First-principles data

hybrid DFT (HSE06) predicts that an isolated sheet of S3Se3SnW2 has a calculated band gap of 0.0 eV.

Measurements on unstrained As2Pt (Pa-3) find a band gap of 0.5 eV (ceramic, thermal gap, approximate, resistivity vs temperature). DFT (PBEsol) predicts that As2Pt (Pnnm, no. 58) (in the NiAs2 lattice) has a calculated band gap of 0.0 eV.

In the lab, unstrained AlN (hexagonal, P63mc) shows a band gap of 6.3 eV. AM05 predicts that AlN (-0.8% (0001) biaxial strain) has a calculated band gap of 4.4 eV.

In experiments on unstrained Ce4O4Se3 (Amm2), the optical gap is 1.69 eV (diffuse reflectance). DFT (PBEsol) gives Ce4O4Se3 (Amm2, no. 38) (in the La4Se3O4 lattice) a calculated band gap of 0.0 eV.

DFT (PBE) gives an isolated sheet of InNb2S4ScSe4 (+2% equibiaxial in-plane strain) a calculated band gap of 0.0 eV.

Experiment gives MoS2Se2W (alloy, P63/mmc) an optical gap of 1.74 eV (nanostructure, UV-Vis absorbance). DFT-LDA gives MoS2Se2W (P3m1, no. 156) a calculated band gap of 0.7 eV.

When unstrained Cu2GeHgS4 (high-temperature orthorhombic, Pmn21) is measured, the band gap is 1.6 eV. optB88-vdW gives stannite Cu2GeHgS4 (I-42m, no. 121) (+2.25% equibiaxial strain in (001), other strain components zero) a calculated band gap of 0.0 eV.

HSE06@PBE predicts that Na3PS4 (P-42_1c, no. 114) (at 3 GPa) has a calculated band gap of 3.1 eV.

WC predicts that an isolated sheet of GeS has a calculated band gap of 1.3 eV.

In the lab, Bi2Se3 (R-3m) shows a band gap of 0.27 eV (tetradymite, 298 K). GW (G0W0@PBEsol) predicts that rhombohedral Bi2Se3 (R-3m) has a calculated band gap of 0.4 eV.

HSE06@PBE predicts that O3Pb2Zn (C2/m, no. 12) (in the Sn2ZnO3 lattice) has a calculated band gap of 2.1 eV.

DFT (r2SCAN) predicts that In6O12W (R-3, no. 148) (-0.5% uniaxial deformation along [1-100]) has a calculated band gap of 2.7 eV.

HSE06@PBE predicts that Cd2HfO6Zr (R3, no. 146) has a calculated band gap of 3.8 eV.

DFT-LDA predicts that Sc3LaC (Pm-3m) has a calculated band gap of 0.0 eV.

WC predicts that Ba2STe (R-3m, no. 166) (in the Eu2STe lattice) has a calculated band gap of 0.6 eV.

HSE06@PBE gives Ag2BrI (P4/mmm, no. 123) a calculated band gap of 1.6 eV.